DFT results

Hf2ZrS6 (space group P-3m1) was studied in optB88-vdW, where its volume equals 22.1 Å³ per atom.

HfZrO4 (space group P21/c) was studied in SevenNet-0 (machine-learned potential), where its volume equals 13.0 Å³ per atom.

cubic NaTaO3 (space group Pm-3m) was studied in DFT (r2SCAN), where its volume equals 12.3 Å³ per atom. Experimentally, NaTaO3 (Pm-3m) has a volume of 12.15 Å³/atom (diffraction).

Sc2InHf2N5 (space group R-3m) (under 6 GPa) was studied in DFT (r2SCAN), where its volume equals 12.5 Å³ per atom.

Within DFT (r2SCAN), Al2NP (space group P3m1) (under 15 GPa) is found to have a volume of 13.5 Å³ per atom.

Within DFT (r2SCAN), ordered Hf0.25Zr0.75O2 (space group C2/m) (under 16 GPa) is found to have a volume of 10.3 Å³ per atom.

Within SevenNet-0 (machine-learned potential), γ-Nb4N3 (space group I4/mmm) is found to have a volume of 12.2 Å³ per atom.

Within DFT (r2SCAN), Ba3SrH6N2Se12 (space group P-6) (at 2 GPa) is found to have a volume of 22.5 Å³ per atom.